Computed values

tetragonal FeCo8 in I4/mmm / PBEsol / net magnetic moment: 1.71 μB per atom
tetragonal BaV2HfO6 in P4/mmm / r2SCAN / net magnetic moment: 0.40 μB per atom
cubic Cs2RuI6 in Fm-3m / PBEsol+SOC / net magnetic moment: 0.20 μB per atom
L10 CoPt in P4/mmm, +1.12% shear strain between [100] and [001] / r2SCAN+SOC / net magnetic moment: 1.21 μB per atom [measured: unstrained CoPt (P4/mmm): net moment 1.2 μB/atom]
Fe3Ge in Pm-3m / r2SCAN / net magnetic moment: 1.97 μB per atom [measured: saturation moment per atom 1.65 μB (cubic)]
triclinic Co4FePtNi12 in P-1 / HSE06 / net magnetic moment: 1.16 μB per atom
hexagonal Ni3In in P6_3/mmc, biaxially strained by +3% in the (0001) plane / HSE06 / net magnetic moment: 0.44 μB per atom
Mn7CuO8 in P4/mmm, on the lattice of Mg7CuO8 / r2SCAN / net magnetic moment: 2.10 μB per atom
tetragonal Ta2Co3NiSi4 in P-4m2 / PBEsol+SOC / net magnetic moment: 0.06 μB per atom
tetragonal Ba2RuZnO6 in I4/mmm, using the Sr2RuZnO6 cell parameters / r2SCAN / net magnetic moment: 0.20 μB per atom
rhombohedral CaCrF6 in R-3m / HSE06 / net magnetic moment: 0.25 μB per atom
Fe3Pd3Mn2 in Pmmm, +1.6% biaxial strain in the (001) plane, other dimensions held / PBEsol (remark: not the ground state) / net magnetic moment: 2.11 μB per atom
orthorhombic PdNi in Cmcm, opposite spins on successive (001) layers / PBEsol+SOC / net magnetic moment: 0.00 μB per atom
tetragonal Sr3TiFe2O9 in P4/mmm, uniaxially strained by -1.6% along [110] / HSE06 / net magnetic moment: 0.53 μB per atom
Sc2MnAgC in P4/mmm / HSE03 (remark: not the ground state) / net magnetic moment: 0.61 μB per atom
wolframite-type NiMoO4, at 10 GPa / PBEsol / net magnetic moment: 0.33 μB per atom
Fe3PtNi12 in P4/mmm / PBEsol / net magnetic moment: 1.01 μB per atom
RbCrI3 in C2/m / ωB97X / net magnetic moment: 0.80 μB per atom
orthorhombic MnNi5Ga6 in Immm / SOGGA (remark: not the ground state) / net magnetic moment: 0.16 μB per atom
cubic CoFe7 in Fm-3m / rVV10 / net magnetic moment: 1.06 μB per atom
orthorhombic Pt3Fe3Cu2 in Cmmm, using the Ni3Fe3Cu2 cell parameters / HSE06 / net magnetic moment: 1.35 μB per atom
orthorhombic Ca2MnSe3 in Cmcm, in the ferromagnetic phase / HSE12s / net magnetic moment: 0.83 μB per atom
cubic Mn3Pt in Pm-3m / PBEsol (remark: not the ground state) / net magnetic moment: 0.39 μB per atom
cubic Ba2MnReO6 in Fm-3m / r2SCAN / net magnetic moment: 0.55 μB per atom [measured: saturation moment per atom 0.391 μB]